Simulation summary

When Ga substituting for Ni in PdNiGe [P4/nmm] (12.5% Ga) is calculated with r²SCAN+SOC, the density of states within about 0.4 eV of the Fermi level is 0.406 states/eV per atom.

We ran LDA (VWN) on PtTe2 [P63mc] and found that its density of states within about 0.2 eV of the Fermi level is 0.350 states/eV per atom.

We ran r2SCAN meta-GGA on the (100) surface of InGaSSe [Pmn21] (9.7 Å film) and found that its electron affinity is 4.0 eV.

When neutral interstitial In (In_i) in cubic InGa6AlN8 [F-43m] (32-atom cell, from the pure elements) is calculated with r2SCAN meta-GGA, the defect formation energy is 10.0 eV.

We ran HSE06 hybrid DFT on Hf3N2O3 [Cmc21] and found that its lattice constant a is 3.941 Å, its lattice constant b is 10.63 Å and its lattice constant c is 10.71 Å.

When Sr3V2O8 [R-3m] is calculated with r2SCAN meta-GGA, the volume is 14 Å³/atom. When it is measured, the volume is 14.10 Å³/atom (diffraction).

When a monoclinic MgCu2SiSe3Te(010) slab [Cm] (4.1 Å film) is calculated with DFT (PBEsol), the surface energy is 0.4 J/m2.

When monoclinic zirconium ditelluride (ZrTe2) [C2/m] is calculated with r²SCAN+D3(BJ), the lattice constant a is 6.900 Å, the lattice constant b is 3.985 Å and the lattice constant c is 7.347 Å.

We ran PET-OMat-S (machine-learned potential) on monoclinic Zr2Ti3Ge4 [P21/c] and found that its volume is 17 Å³/atom.

When a substitutional Ag impurity at the Ge site (AgGe) in rhombohedral K2MnGeF6 [R-3] (1 in 4) is calculated with r2SCAN meta-GGA, the net spin moment of the cell is 19 μB and the largest spin moment on one atom is 4.304 μB.

When an orthorhombic Cs2PdH2(001) slab [Pnnm] (16.3 Å film) is calculated with DFT (PBEsol), the electron affinity is 1.2 eV.

When tetragonal ZrNb2Mo [P4/mmm] is calculated with MACE-MPA-0 (machine-learned potential), the elastic constant C44 is 11.36 GPa, the Poisson's ratio (Hill average) is 0.420, the longitudinal speed of sound in a polycrystal is 4.858 km/s, the transverse speed of sound in a polycrystal is 1.808 km/s and the elastic Debye temperature is 230.8 K.

We ran DFT (PBEsol) on trigonal In3AlGa2As3Sb3 [P31m] and found that its volume is 28 Å³/atom.

We ran AM05 on a substitutional Pb impurity at the As site (PbAs) (next to 1 As, 2 Co and 1 Fe) in monoclinic FeCoAs4 [P2/m] (1 in 16) (remark: doubtful: the average over energy may be far from the value at the Fermi level itself, and can even change the other way) and found that its density of states within about 0.4 eV of the Fermi level is 0.434 states/eV per atom.

When a tetragonal YPd2Zn4(100) slab [P42/mnm] (3.7 Å film) is calculated with HSE06 hybrid DFT, the theoretical band gap is 0.0 eV.

When a substitutional Li impurity at the Ge site (LiGe) in rutile germanium dioxide [P42/mnm] (1 in 8) is calculated with r²SCAN+rVV10, the substitution energy is 6.4 eV.